First-principles data

1. wurtzite InN (P63mc): PBE compression modulus 124 GPa [experimental value: bulk modulus = 126 GPa (powder)]
2. ordered Ge0.125Si0.875C (Pm): PET-OMAD-S+D3(BJ) (machine-learned potential) compression modulus 216 GPa
3. cubic perovskite YAlO3 (Pm-3m): r2SCAN compression modulus 222 GPa [experimental value: YAlO3 (Pnma): bulk modulus = 192 GPa (isothermal equation of state from diffraction to 8.8 GPa)]
4. ordered LiTa0.5Nb0.5O3 (R-3): SevenNet-l3i5+D3(BJ) (machine-learned potential) compression modulus 142 GPa
5. Pd8In3Bi (P-6m2): MACE-MPA-0 (machine-learned potential) compression modulus 115 GPa
6. AuInSn (Cm): MACE-MPA-0 (machine-learned potential) compression modulus 61 GPa
7. PbSi3C4 (P3m1): GFN1-xTB (tight binding) compression modulus 175 GPa
8. CuRh2P2I2 (F-43m): MACE-MPA-0 (machine-learned potential) compression modulus 51 GPa
9. ordered Si0.5Sn0.5 (Imm2): PBE compression modulus 51 GPa
10. antiperovskite Sc3InN: PBE compression modulus 104 GPa
11. BN (P-6m2): LDA compression modulus 154 GPa [experimental value: BN (zincblende, F-43m): bulk modulus = 358 GPa]
12. Li4MoO4 (I4/m): PET-OMat-S (machine-learned potential) compression modulus 74 GPa
13. In2PAs (Pm): GFN1-xTB (tight binding) compression modulus 60 GPa
14. GeSSe (P3m1): rev-vdW-DF2 compression modulus 36 GPa
15. cubic antiperovskite Ca3BiN, with the lattice vectors of Ca3AuN: SevenNet-l3i5 (machine-learned potential) compression modulus 67 GPa
16. LuScTa2O8 (P2): SevenNet-l3i5 (machine-learned potential) compression modulus 160 GPa
17. KBaI2Br (P4/mmm): SevenNet-0 (machine-learned potential) compression modulus 24 GPa
18. HgB2ZrO6 (R-3): MACE-MPA-0 (machine-learned potential) compression modulus 111 GPa
19. SrCaTi2O6 (P4/mmm): rigid-ion Morse (force field) compression modulus 173 GPa
20. ordered Hf0.5Ti0.5N (P4/mmm), with the lattice vectors of HfZrN2: LDA compression modulus 191 GPa
21. CdCl2 (Pnnm), on the lattice of CaCl2: PBEsol compression modulus 20 GPa
22. CsCl-type CdLa (Pm-3m): r2SCAN compression modulus 46 GPa
23. YGa2Al3N6 (Cm): PET-OMat-S (machine-learned potential) compression modulus 160 GPa
24. Pt: AM05 compression modulus 295 GPa [experimental value: bulk modulus = 278 GPa]